First-principles data

- Na2VMn2O7 (space group P-1): DFT-r2SCAN magnetic moment 0.58 Bohr magnetons per atom
- GeTiO4 (space group P63mc): GW (G0W0 from PBE) calculated band gap 6.99 eV
- Si2GeO6 (space group C2): WC atomic volume 13.1 A^3/atom
- ordered MgS0.8Te0.2 (space group R3m): DFT-PBEsol electron effective mass 0.24 m₀
- KNbCl6 (space group F-43m), +2.4% biaxial strain in the (001) plane: GW (G0W0 from PBE) calculated band gap 4.17 eV
- C15 ZrV2 (space group Fd-3m), -3.6% biaxial strain in the (001) plane: PET-OMAD-S (machine-learned potential) atomic volume 15.6 A^3/atom [measured: unstrained ZrV2 (Fd-3m): volume = 17.09 Å³/atom (diffraction)]
- Sc2CaTiO6 (space group R3): DFT-PBE (remark: doubtful) electron effective mass 4.53 m₀
- LaAs (space group F-43m): DFT (LDA) calculated band gap 1.34 eV